DFT results

evGW@r2SCAN gives RbLaS2 (space group R-3m) a calculated energy gap of 4.6 eV. Experimentally, RbLaS2 (R-3m) has a band gap of 3.84 eV (doped, band edge in photoluminescence excitation).

TM predicts that Sr3Ga2Se6 (space group I4/mmm, no. 139) has a calculated energy gap of 0.0 eV.